First-principles data

According to DFT-PBE, wurtzite cadmium telluride has a formation energy of -0.46 eV per atom. In experiments on CdTe (F-43m), the formation enthalpy is -92.5 kJ/mol (single crystal, 298 K). According to DFT-PBEsol, SnZnS2 (P4/mmm) has a formation energy of -0.39 eV per atom. According to DFT-PBEsol, AuAlO3 (C2/c, No. 15) has a formation energy of -1.43 eV per atom. According to DFT-r2SCAN, NbTi5C2N2 (C2, No. 5) has a formation energy of -1.20 eV per atom. According to MACE-MPA-0+D3(BJ) (machine-learned potential), BiSb5Te6 (P3m1, No. 156) has a formation energy of -0.13 eV per atom. At the DFT-PBE level, HgMnTe2 (P-4m2, No. 115) (remark: not the ground state) shows a formation energy of -0.13 eV per atom. According to DFT-PBE, ScGa2AlO6 (R-3) (R-3 order with 0% unlike pairs) has a formation energy of -2.50 eV per atom. According to DFT (LDA), RhCo2 (C2/m, No. 12) (remark: doubtful: it includes the strain energy of another functional's geometry) has a formation energy of 0.09 eV per atom. At the WC level, Hf2TaMoSi4 (Pmm2) (remark: doubtful: it includes the strain energy of another functional's geometry) shows a formation energy of -0.37 eV per atom. At the PET-OMAD-S (machine-learned potential) level, Ba2PSbS6 (Fm-3m, No. 225) shows a formation energy of -0.93 eV per atom. At the DFT-r2SCAN level, HfZrO4 (Pmmn) (remark: doubtful: it includes the strain energy of another functional's geometry) shows a formation energy of -3.82 eV per atom. According to PET-OMAD-S (machine-learned potential), InGaAlAs3 (Imm2, No. 44) has a formation energy of -0.30 eV per atom. At the DFT-PBEsol level, CaPbZr2O6 (Pmm2, No. 25) shows a formation energy of -2.93 eV per atom. At the DFT-PBE level, InNa3O2 (Pmmm, No. 47) (remark: doubtful: it includes the strain energy of another functional's geometry) shows a formation energy of -1.01 eV per atom. According to DFT-PBEsol, Cd3SSe2 (Immm, No. 71) (remark: doubtful: it includes the strain energy of another functional's geometry) has a formation energy of -0.47 eV per atom. According to DFT-r2SCAN, CuNiRh2F12 (P-1, No. 2) (remark: doubtful: it includes the strain energy of another functional's geometry) has a formation energy of -1.84 eV per atom. At the DFT-PBE level, ordered Pb3Hg0.5Zn0.5Se4 (P2/m, No. 10) shows a formation energy of -0.48 eV per atom. According to DFT-r2SCAN, ordered Ga0.75Al0.25As0.75Sb0.25 (P3m1, No. 156) (remark: doubtful: it includes the strain energy of another functional's geometry) has a formation energy of -0.37 eV per atom. According to LAK, Heusler MnCo2Si (Fm-3m) (remark: doubtful: it includes the strain energy of another functional's geometry) has a formation energy of -0.35 eV per atom. When MnCo2Si (Fm-3m) is measured, the formation enthalpy is -169 kJ/mol (at 298 K, by direct synthesis calorimetry). At the PET-OMAD-S (machine-learned potential) level, Zr2AlC MAX phase (P63/mmc) shows a formation energy of -0.72 eV per atom. According to PET-MAD-S 1.6 (machine-learned potential), In5AlN6 (P31m, No. 157) has a formation energy of -0.36 eV per atom. According to DFT (LDA), La2NF2Br (P-6m2, No. 187) has a formation energy of -2.96 eV per atom. At the PET-OMat-S (machine-learned potential) level, AgGaSTe (Aem2) shows a formation energy of -0.34 eV per atom. At the DFT-PBEsol level, MnPdPt3Ni3 (P4mm) shows a formation energy of -0.10 eV per atom.